Calculated properties

| Compound | Space group | Functional | Volume [Å³ per atom] | observed |
|---|---|---|---|---|
| ordered Cd0.5Zn0.5Ga3 | P4/mmm, no. 123 | PET-OMat-S (machine-learned potential) | 19.2 | - |
| Zn3Ru | P63/mmc | DFT-PBEsol | 13.2 | Zn3Ru (I4/mmm): volume = 13.80 Å³/atom (293 K, diffraction) |